First-principles data

[r²SCAN+U+rVV10] hexagonal TiF4 in #176: volume = 14.5 Å³ per atom
[r²SCAN+U] orthorhombic Ni2Ga2O5 in #24: volume = 9.9 Å³ per atom
[r2SCAN] monoclinic NbWO4 in #4: volume = 11.4 Å³ per atom
[r2SCAN] orthorhombic VRhGa2 in #74: volume = 14.0 Å³ per atom
[r2SCAN] Lu6MnCo9Si2 in P-3m1: volume = 14.8 Å³ per atom
[r2SCAN] TcRu3 in P63/mmc: volume = 13.6 Å³ per atom
[r²SCAN+rVV10] Ca2Bi2SiO4(PO4)2 in P1: volume = 14.0 Å³ per atom
[r2SCAN] monoclinic Cu3IrO5 in #10: volume = 11.0 Å³ per atom
[r²SCAN+rVV10] MgSiO2(CO3) in P1: volume = 11.5 Å³ per atom
[r2SCAN] orthorhombic CaAgCuCl4 in #62: volume = 24.1 Å³ per atom
[r²SCAN+rVV10] orthorhombic NbNi3P3 in #59, no spin: volume = 13.1 Å³ per atom
[r²SCAN+U+rVV10] rhombohedral Cr2Ru2O11 in #167: volume = 12.8 Å³ per atom
[r²SCAN+rVV10] orthorhombic Y2NiSnSe6 in #60: volume = 22.5 Å³ per atom
[r²SCAN+rVV10] monoclinic Sr2SnC3 in #12: volume = 22.2 Å³ per atom
[r²SCAN+rVV10] monoclinic Al2SnAs2 in #14: volume = 24.1 Å³ per atom
[r²SCAN+rVV10] trigonal CrBi3As in #143: volume = 28.3 Å³ per atom
[r²SCAN+rVV10] Ru2SiO7 in C2/c: volume = 9.5 Å³ per atom
[r²SCAN+rVV10] h-BN in #194: volume = 8.8 Å³ per atom [expt.: volume = 9.04 Å³/atom (diffraction)]
[r2SCAN] orthorhombic YGa3N4 in #36: volume = 12.4 Å³ per atom
[r²SCAN+rVV10] orthorhombic GaAl3Te6 in #62, no spin: volume = 31.3 Å³ per atom
[r2SCAN] monoclinic Ag2Zn2SiO5 in #14: volume = 12.8 Å³ per atom
[r2SCAN] Li5CuO3 in Cccm: volume = 8.8 Å³ per atom
[r2SCAN] tetragonal Eu2Y2Se5 in #139: volume = 27.5 Å³ per atom
[r²SCAN+rVV10] hexagonal Sc3Ni5Cu7Cd3 in #186: volume = 13.6 Å³ per atom
[r²SCAN+rVV10] orthorhombic Au2UTe6 in #63: volume = 28.7 Å³ per atom
[r2SCAN] orthorhombic CuIn3Si2 in #63: volume = 21.7 Å³ per atom
[r²SCAN+rVV10] orthorhombic Ca3GeS in #63: volume = 27.1 Å³ per atom
[r2SCAN] hexagonal Cd3NiCr8S16 in #186: volume = 18.7 Å³ per atom
[r2SCAN] triclinic AuScGeO5 in #2: volume = 11.4 Å³ per atom
[r²SCAN+rVV10] TlPtAlSe4 in P-1, no spin: volume = 25.4 Å³ per atom
[r²SCAN+rVV10] In3AsS6 in R-3m: volume = 22.9 Å³ per atom
[r2SCAN] GeSi2O2 in P1: volume = 16.7 Å³ per atom